First-principles data

Crystal & Space group & Case & Method & Remark & Result & expt. \\
\hline
Al$_{5}$P$_{2}$AsSb$_{2}$ & R3m & - & DFT (PBEsol) & - & ΔE$_{f}$ -0.30 eV atom⁻¹ & - \\
Ga$_{2}$Al$_{3}$As$_{5}$ & Cm & -1.6% [100] uniaxial strain & DFT (r2SCAN) & - & lowest q = 0 optical phonon frequency ν$_{opt}$ (minus sign if imaginary) 75.65 cm^-1 & - \\
SnPbCd$_{2}$SeTe$_{3}$ & Pm & - & DFT (r2SCAN) & doubtful & static dielectric constant 18.9 & - \\
Fr$_{6}$H$_{2}$BrCl$_{3}$ & Cm & +3% biaxial strain parallel to (100) & HISS & - & theoretical bandgap energy 3.95 eV & - \\
In$_{4}$GaN$_{3}$As$_{2}$ & R3m & - & DFT (r2SCAN) & - & density 6.225 g/cm3; mean NN distance 2.240 Å; unit-cell edge length a 3.726 Å; c-axis length 47.99 Å; average distance from the N site to its 4 nearest neighbors 2.213 Å & - \\
Ga5N2As2Sb & R3m & +1% biaxial strain in the (0001) plane & DFT (r2SCAN) & - & lattice strain Δd/d$_{0}$ of the (0001) planes -0.422 % & - \\
B2 CoHf & Pm-3m & - & PBEsol+DMFT & not the ground state & largest local d moment surviving at long times in the paramagnet 0.510 μB; maximum equal-time d-shell moment 1.497 μB; m*/m$_{band}$ 1.771 & - \\
InTi$_{5}$ & P$\bar{6}$m2 & 10 GPa & DFT (r2SCAN) & - & unit-cell edge length a 2.920 Å; c-axis length 13.67 Å; density 5.829 g/cm3; mean NN distance 2.790 Å; average distance from the In site to its 12 nearest neighbors 2.932 Å & - \\
CsRbCdMg2O4 & Cm & - & DFT (PBEsol) & - & theoretical smallest direct gap 1.744 eV & - \\
zinc-blende AlP & F-43m & +1.2% uniaxial strain along [111] & LC-ωPBE & - & theoretical smallest direct gap 8.920 eV & unstrained AlP (F-43m): smallest direct gap = 3.62 eV (experimental value from Madelung's handbook) \\
PtCd & P4/mmm & - & DFT (LDA) & - & DOS near E$_{F}$ (about ±0.2 eV) 0.261 states/eV per atom; avg. Fermi velocity v$_{F}$ 10.44 10⁵ m/s & - \\
gamma-H4NBr & P4/nmm & - & HSE06+D3 & without LO-TO splitting & ω$_{max}$(Γ) 3298 cm^-1 & H4NBr (phase II, disordered cubic (CsCl type), P-43m): highest zone-centre phonon = 3135 cm⁻¹ (single crystal, 300 K, F2 N-H stretch (nu3), highest Raman-active fundamental, Raman scattering) \\